Computed values

- V3Si2O8 (C2, #5): r2SCAN+U calculated band gap 0.7 eV
- rhombohedral perovskite BiAlO3: r²SCAN calculated band gap 3.5 eV
- Mn7Ir5 (Pmmm, #47): r²SCAN self-consistent anisotropy field in r2SCAN 4.4 T, self-consistent magnetic hardness κ in r2SCAN 2.89, self-consistent bound on the energy product in r2SCAN 14 kJ/m³, magnetisation μ0M in r2SCAN 0.26 T
- ScTa6Ge (Pmmn): r²SCAN volume 18 Å³ per atom
- Hf2Co2H (111) surface (Cmce, #64): PBEsol surface energy 2.0 J/m²
- W2Fe8Si5 (P42/mnm, #136): r²SCAN formation energy -0.1 eV per atom
- As4Te4 (P-1, #2), spin-restricted: r2SCAN+rVV10 calculated band gap 0.4 eV
- Cs2As3 (Fmmm, #69): diffusion Monte Carlo on cohesion (with LDA's fixed nodes) cohesive energy by diffusion Monte Carlo 2.52 eV per atom
- YTi4N5 (C2/m): r²SCAN net magnetic moment 0.0 μB per atom
- Ni4Co3V9B18N18Cl32 (P3m1, #156): r2SCAN+rVV10 (remark: the magnetic order is undecided) largest atomic moment 2.62 μB, magnetisation 0.08 T, lead of parallel spins over the best other order -29 meV per magnetic atom
- Mg6RuO8 (Fm-3m, #225): r²SCAN volume 10 Å³ per atom
- HfTiFe3Ga (R3m, #160), j: 0.41, double counting: fixed, bands: r2scan, kelvin: 600: r2SCAN+DMFT at 600 K with J = 0.41 eV and a fixed double counting magnetic ions' share of the states at the poorer edge of the gap by DMFT, taken as 0 if there is no gap or a wide band sets it 0.00 %
- Cu2Mo2Te5 (P3, #143): r2SCAN+rVV10 net magnetic moment 0.0 μB per atom
- SnIrS4 (Pnma, #62): r2SCAN+rVV10 volume 19 Å³ per atom
- Ti2Co3CuGa2 (Pn-3m, #224): r²SCAN volume 13 Å³ per atom
- Mn2BiTe (Pnma, #62): r²SCAN density 7.60 g/cm³, energy above competing phases 106 meV/atom, cohesive energy 2.97 eV/atom, states at Fermi level 0.43 per eV per atom
- Sr2Al2O5 (Ima2): r²SCAN net magnetic moment 0.0 μB per atom
- monoclinic WO2, spin-restricted: r²SCAN volume 11 Å³ per atom [experimental value: WO2 (P21/c): volume = 11.09 Å³/atom (diffraction)]
- GaTiN (Cmce, #64): r²SCAN density 5.77 g/cm³, energy above competing phases 56 meV/atom, cohesive energy 5.34 eV/atom, states at Fermi level 0.34 per eV per atom
- GeSb2Se5 (P21/c), no spin: r2SCAN+rVV10 calculated band gap 0.6 eV
- ZrNb3Mn8 (10-1) surface (Cm, #8): r²SCAN surface energy 2.3 J/m²
- Sc2TiSnO6 (P21/m): r2SCAN+rVV10 volume 13 Å³ per atom
- α-Co2P2O7 (P21/c): r2SCAN+U shear modulus 56 GPa, Young's modulus 146 GPa
- Lu2NiMnO6 (P21/c): r2SCAN+U volume 11 Å³ per atom